First-principles data

formula; symmetry; theory; remark; result; experimental value
trigonal Mn13FeSi2O22; P-3m1, no. 164; r2SCAN+U; -; "3d orbital population per Mn atom (occupied states) 5.0; E_F-referenced center of mass of the occupied Mn 3d partial DOS -4.02 eV; 3d orbital population per Fe atom (occupied states) 5.7; E_F-referenced center of mass of the occupied Fe 3d partial DOS -6.76 eV; 3p orbital population per Si atom (occupied states) 0.9; E_F-referenced center of mass of the occupied Si 3p partial DOS -6.61 eV"; -
monoclinic Cs3SnSb3; Cm, no. 8; r2SCAN+rVV10; -; cell volume per atom 43.9 Å3/atom; -
MoIr7; Fm-3m; r²SCAN; metallic, and in good metals electrons carry most of the heat; "electronic heat conductivity λ_e at 300 K by the Wiedemann–Franz–Lorenz law 93 W/mK; Pugh's ductility index (B/G) 1.54; longitudinal wave velocity 5.74 km/s; shear wave velocity 3.38 km/s; Debye velocity 3.75 km/s; Debye temperature T_D 460 K; amorphous limit of the lattice thermal conductivity 1.2 W/mK"; -
tetragonal SrRh4B4; P4_2/n, no. 86; r²SCAN; -; "average atomic basin volume of strontium from Bader analysis 16.4 Å3; average atomic basin volume of rhodium from Bader analysis 16.0 Å3; average atomic basin volume of boron from Bader analysis 8.5 Å3"; -
tetragonal EuPtGe3; I4mm, no. 107; r²SCAN; -; cell volume per atom 20.1 Å3/atom; volume = 20.05 Å³/atom (293 K, diffraction)
monoclinic Li3NpSn2Se6; C2/m, no. 12; r²SCAN; -; formation energy -1.10 eV per atom; -
orthorhombic LaPO; Cmcm, no. 63; r²SCAN; -; "average partial charge on lanthanum by Bader partitioning 2.01 e; average partial charge on phosphorus by Bader partitioning -0.67 e; average partial charge on oxygen by Bader partitioning -1.34 e"; -
orthorhombic Sr2CuAl2; Immm, no. 71; r²SCAN; -; "EFG V_zz (Sr) 3.82 ×10²¹ V/m²; η of the EFG at Sr 0.83; absolute value of the nuclear quadrupole coupling constant of strontium 28.1 MHz; highest NQR transition frequency for Sr 4.42 MHz; EFG V_zz (Cu) 2.08 ×10²¹ V/m²; η of the EFG at Cu 0.81"; -